Compound  Space group  Case  Theory  Cell volume per atom [Å^3/atom]  lab value
Hf3Mo2C2N3  R3m  pressurized to 5 GPa  PBEsol  10.9  -
La2FeAlO6  C2/m  (001) biaxial strain, ε = +2%  MACE-MPA-0 (machine-learned potential)  12.2  -
perovskite CsCaH3  -  -  SevenNet-0 (machine-learned potential)  19.8  -
Sc2Pt11AuIn2  I4/mmm  -  PET-OMat-S (machine-learned potential)  16.5  -
CdZnGeSe4  I-4  -3% biaxial strain in the (001) plane  MACE-MPA-0 (machine-learned potential)  26.1  -
Mo2ZrS4Te2  P-3m1  -  rev-vdW-DF2  21.3  -
ScPt2Co  P4/mmm  -  PBEsol  14.5  -
YB6  Pm-3m  -2% biaxial strain in the (110) plane  PET-OMat-S (machine-learned potential)  9.6  -
Mg4SnSiO8  P3m1  under uniaxial strain of -2% in the [1-100] direction  PET-OMAD-S (machine-learned potential)  11.2  -
Pd5Ni  C2/m  -  PBEsol  14.0  -
Zr4N3  Cmmm  -  PET-OMAD-S (machine-learned potential)  13.5  -
CSe2  P6_3/mmc  -  rev-vdW-DF2  16.2  -
Ir2AgZn5  I4/mmm  +1% uniaxial strain along [100]  r2SCAN  14.1  -
AuNi2InSn4  P-3m1  (11-20) biaxial strain, ε = +0.5%  PBEsol  20.4  -
C4H10Cl2N10Zn  C2/c  (001) biaxial strain, ε = +2.4%  r2SCAN+D3(BJ)  11.1  unstrained C4H10Cl2N10Zn (C2/c): volume 11.06 Å³/atom (120 K, diffraction)
Cu3Ni3Sn2  Pm  (010) biaxial strain, ε = +1.2%  PBEsol  13.2  -
Au3Ag2Zn  Cmmm  under uniaxial strain of -1.5% in the [100] direction  PET-MAD-S 1.6 (machine-learned potential)  17.0  -
Ta2MoRu8Ni  P3m1  -  PET-OMat-S (machine-learned potential)  14.8  -
RuTi3Al4  P4/mmm  -  TM  15.2  -
RbMgBiCl6  P312  at 3 GPa  PBEsol  27.1  -
Au2ZnO4  I4_1/a  -  PBEsol  12.0  -
Hf2TiS4Se2  Cm  (001) biaxial strain, ε = -0.5%  rev-vdW-DF2  21.8  -
Hf3Ga2  P4/mbm  (001) biaxial strain, ε = +3%  mBEEF  18.8  -
Cu2InBSe4  C2  -  PET-OMat-S (machine-learned potential)  21.1  -
NaBaHgBi  F-43m  (111) biaxial strain, ε = +0.5%  HSE06  34.1  -
Cd3ZnS2Te2  R3m  -  WC  28.0  -
SrSc2S3O  Cmc2_1  (001) biaxial strain, ε = +0.75%  PET-OMat-S+D3(BJ) (machine-learned potential)  19.2  -
Fe2AlGe  Fmm2  -  PBEsol  11.4  -
PtNi15  P-6m2  -  PBEsol  10.8  -
Cd3Zn2Se4Te  Imm2  -  Stillinger-Weber (force field)  26.7  -
Ir2PtNi  I-4m2  -  PBEsol  13.4  -
LaPdIn2Si  I4mm  -  PET-OMat-S (machine-learned potential)  22.8  -